Calculations on MnTiCl6 (R-3) with PBEsol (remark: doubtful) yield a harmonic average of the effective mass of holes over crystal directions of 0.750 m₀.

Calculations on Cs2NaSbO4 (I-4, #82) with PBEsol yield a theoretical density of 4.600 g/cm3, a mean nearest-neighbour (NN) spacing of 2.243 angstrom, an a-axis lattice constant of 6.446 angstrom, a lattice constant c of 8.247 angstrom and an average distance from the Cs site to its 4 nearest neighbors of 3.067 angstrom.

Calculations on intermetallic Ta2Co (I4/mcm, #140) (+0.8% uniaxial strain along [001]) with r2SCAN (remark: doubtful: the average over energy may be far from the value at the Fermi level itself, and can even change the other way) yield an electronic DOS in a window of about ±0.2 eV centered on the Fermi energy of 0.846 states/eV per atom.

When unstrained SrTiO3 (Pm-3m) is measured, the volume is 11.91 Å³/atom (diffraction). With mBEEF, we obtain for cubic SrTiO3 (Pm-3m) (-2.4% biaxial strain in the (111) plane) a volume per atom of 11.6 A^3/atom.

Calculations on C14H24CoN2O15As4 (C2/c) with PBEsol+SOC yield a maximum site-projected spin moment of 2.569 μB and a maximum absolute local orbital moment of 0.233 μB.

With PET-OMAD-S+D3(BJ) (machine-learned potential), we obtain for Ca3In3Sn2VO14 (P321, #150) a frequency of the lowest Γ-point optical mode (negative values denote imaginary frequencies) of -124.2 cm⁻¹.

Calculations on C7H11NO4 (P2_1, #4) with r2SCAN+D3(BJ) (remark: doubtful) yield an effective mass of electrons of 3.62 m₀.

With LDA, we obtain for SrAuGe3 (strontium gold germanide) (I4mm, #107) a volume per atom of 20.6 A^3/atom.

With PBEsol, we obtain for Zr2GeAs3 (P-4m2) a bulk modulus of 120 GPa.

Calculations on Ca2HfTiO6 (calcium hafnium titanium oxide) (I4/m, #87) (+0.8% uniaxial strain along [100]) with SevenNet-0 (machine-learned potential) yield a volume per atom of 12.4 A^3/atom.

With PET-OMat-S (machine-learned potential), we obtain for LiFeF6 (lithium iron fluoride) (R-3, #148) an elastic stiffness coefficient c44 of 2.24 GPa, a Voigt-Reuss-Hill Poisson ratio ν_VRH of 0.312, a longitudinal wave velocity of the polycrystalline aggregate of 2.266 km/s, a vt (polycrystal) of 1.184 km/s and a θD from the mean sound velocity of 159.7 K.

With revTPSS, we obtain for CrMo3C2N2 (P-6m2, #187) a volume per atom of 9.7 A^3/atom.

With PBEsol, we obtain for pyrochlore Y2Mo2O7 (+1.6% uniaxial strain along [001], other dimensions held) an electronic DOS in a window of about ±0.4 eV centered on the Fermi energy of 0.302 states/eV per atom, a degree of spin polarisation around EF of 85.68 %, a maximum site-projected spin moment of 1.083 μB, a strain energy Es of 2.880 meV atom⁻¹ and a longitudinal stress in uniaxial tension (+) or compression (−) of 5.021 GPa.

Calculations on PtCo4Ni3 (Pmm2) (-1% biaxial strain in the (010) plane) with r2SCAN yield a computed VBM–CBM gap of 0.00 eV.

With PBEsol, we obtain for In2CN2O2 (P63/mmc) a volume per atom of 12.5 A^3/atom.

With r2SCAN+SOC, we obtain for intermetallic Ag4Pb (C2/m, #12) (remark: doubtful: the cells may differ in a second way, such as a distortion that only some of them made, so their differences needn't come from the stated change) a volume per atom of 19.6 A^3/atom.

Calculations on BaMnFeP2O8 (R3, #146) with CHGNet 0.3.0 (machine-learned potential) (remark: not the ground state; without LO-TO splitting) yield a highest optical phonon frequency at Γ of 1030 cm⁻¹.

Calculations on KNi2S2 (potassium nickel sulfide) (I4/mmm, #139) with HSE06 (remark: doubtful: it relaxed to a cell whose proportions differ from the given one's by over 8%) yield an electronic DOS in a window of about ±0.2 eV centered on the Fermi energy of 0.635 states/eV per atom.

With PBEsol, we obtain for SnGeS4 (P-42c, #112) (on the lattice of SnGeSe4) an effective mass of electrons of 0.27 m₀.

Calculations on MgCd2S3 (P3m1) with WC yield a harmonic average of the effective mass of holes over crystal directions of 0.390 m₀.

With LDA, we obtain for C3H7NO2 (P-1, #2) (at 2 GPa) an effective mass of electrons of 2.79 m₀.

With r2SCAN+SOC, we obtain for intermetallic Ru4Rh2NiAl7 (C2/m, #12) (at 12 GPa) an electronic DOS in a window of about ±0.4 eV centered on the Fermi energy of 0.268 states/eV per atom.

Calculations on RhPdNi2Ge2 (P4mm) (+0.75% uniaxial strain along [100]) with PBEsol yield a volume per atom of 13.1 A^3/atom.

With PBEsol, we obtain for intermetallic ScPt2Cd (P4/mmm, #123) an electronic DOS in a window of about ±0.2 eV centered on the Fermi energy of 0.280 states/eV per atom and a mean Fermi velocity ⟨vF⟩ of 7.662 10⁵ m/s.